First-principles data

## CuZnAs (F-43m, cubic), -1% biaxial strain in the (001) plane
PBE results
volume: 17 Å³/atom

## In4N3As (Pmm2)
PBE results
volume: 19 Å³/atom

## NbSiC2 (P63mc, hexagonal)
PBE results
volume: 12 Å³/atom

## thortveitite-type indium disilicate, at 3 GPa
PBEsol results
volume: 12 Å³/atom
observed: In2Si2O7 (C2/m) at ambient pressure: volume 11.89 Å³/atom (300 K, diffraction)

## ordered Ta0.5Nb0.5P (Pc, monoclinic), -1.5% biaxial strain in the (001) plane
PBEsol results
volume: 15 Å³/atom

## Pb2TiReO6 (Fm-3m)
MACE-MPA-0 (machine-learned potential) results
volume: 13 Å³/atom

## lonsdaleite (C) (P63/mmc)
GFN1-xTB (tight binding) results
volume: 6 Å³/atom
observed: volume 5.56 Å³/atom (diffraction)

## PtPdSi2 (Pmn21), -1% uniaxial strain along [010]
PBE results
volume: 15 Å³/atom

## NiFe (Pmmn), -1% biaxial strain in the (001) plane
PET-OMat-S (machine-learned potential) results
volume: 11 Å³/atom
observed: unstrained NiFe (P4/mmm): volume 11.49 Å³/atom (diffraction)

## Ge3C (P-4m2, tetragonal)
PET-OMAD-S (machine-learned potential) results
volume: 17 Å³/atom

## LiNbO3-type ZnGeO3 (R3c), -1% biaxial strain in the (0001) plane
PET-MAD-S 1.6 (machine-learned potential) results
volume: 9 Å³/atom

## Hf3ScTi4Si8 (Pm, monoclinic), +1.6% biaxial strain in the (001) plane
PBEsol results
volume: 16 Å³/atom

## ordered GeS0.25Se0.75 (Pm, monoclinic)
rev-vdW-DF2 results
volume: 23 Å³/atom

## ZrWSn2Se4S4 (C2/m, monoclinic), +0.75% biaxial strain in the (100) plane
revPBE results
volume: 28 Å³/atom

## Hf2VN3 (P2/m, monoclinic), -1.2% biaxial strain in the (001) plane
MACE-MPA-0 (machine-learned potential) results
volume: 11 Å³/atom

## HFeS2 (Cmcm, orthorhombic), at 3 GPa
CHGNet 0.3.0 (machine-learned potential) results
volume: 13 Å³/atom